ZrMn2 (P63/mmc): calculated and measured properties

Bulk modulus. In the lab it is 150 GPa (powder, high-pressure X-ray diffraction). Calculations give 85 GPa with r²SCAN.

Formation energy. In the lab it is -74.1 kJ/mol, or -0.256 eV/atom (formation enthalpy, powder, high-temperature direct synthesis calorimetry) and -66.6 kJ/mol, or -0.2301 eV/atom (formation enthalpy, high-temperature drop calorimetry). Calculations give -0.171 eV/atom with r²SCAN.